DFT results

crystal & space group & case & theory & remark & V/N [Å³/atom] & measured \\
\hline
WSeTe & P-3m1 & +2% (0001) biaxial strain & SevenNet-0+D3(BJ) (machine-learned potential) & - & 22.9 & - \\
SnGeSi10 & Cm & - & r2SCAN & - & 21.3 & - \\
Zr3HfO8 & I-42m & - & PBE & - & 11.5 & - \\
InScAl2N4 & P3m1 & at 6 GPa & r2SCAN & - & 12.2 & - \\
Fe4GaS8 & F-43m & - & PET-OMat-S (machine-learned potential) & not the ground state & 16.5 & - \\
B2 NiAl & Pm-3m & +1.5% biaxial strain in the (001) plane & EAM (force field) & - & 11.5 & unstrained NiAl (Pm-3m): volume = 11.96 Å³/atom (diffraction) \\
W2S3Se & Cm & - & GFN1-xTB (tight binding) & - & 17.3 & - \\
NaBaLaTeO6 & F-43m & - & r2SCAN+D4 & - & 13.5 & - \\
fluorite-type cobalt disilicide & Fm-3m & - & PET-OMat-S (machine-learned potential) & - & 12.8 & volume = 12.87 Å³/atom (diffraction) \\
Cs3LuCl3Br3 & R3m & at 1 gigapascals & PBE & - & 41.3 & - \\
SrCo2As2 & I4/mmm & - & PBE & - & 18.3 & - \\
LaAu2Si2 & I4/mmm & - & PBE & - & 19.8 & volume = 19.15 Å³/atom (diffraction) \\
W4S5Se3 & Pm & +1% (001) biaxial strain & GFN1-xTB (tight binding) & doubtful: it relaxed to a cell whose proportions differ from the given one's by over 8% & 18.0 & - \\
AgMg2GaSe4 & Pmn2_1 & - & r2SCAN & - & 25.6 & - \\
2H-copper(I) aluminate & - & +1.2% (0001) biaxial strain & PBEsol & - & 10.1 & unstrained CuAlO2 (P63/mmc): volume = 9.99 Å³/atom (diffraction) \\
zinc silicon nitride & P3m1 & at 4.5 gigapascals & PET-OMAD-S (machine-learned potential) & - & 10.2 & - \\